Task: estimate the r²SCAN-L result for Pd3Ni3AgAu2In6 (space group R3) (remark: doubtful: it includes the strain energy of another functional's geometry).
Answer: energy of mixing ΔE_mix (reference states: PdNiAuIn2 and PdNiAgIn2, both in space group P3m1) 0.695 meV/atom

In experiments on bulk GeS0.5Se0.5 (alloy, Pnma), the smallest direct gap is 1.38 eV (polarised absorption and photoreflectance).
Task: estimate the PBE0@PBE result for an isolated sheet of ordered GeS0.5Se0.5 (space group Pmc21) (3 layers).
Answer: computed min. direct gap 2.070 eV

Task: estimate the optPBE-vdW result for the (010) surface plane of ordered Cd0.4Hg0.6S0.2Te0.8 (space group Cm) (6.8 Å film).
Answer: conduction band minimum below the vacuum level 4.4 eV

Task: estimate the GGA-PBEsol result for the (010) surface of MnFe3Co2 (space group Cmmm) (17.9 Å film).
Answer: net magnetic moment μ 2.1 μB per atom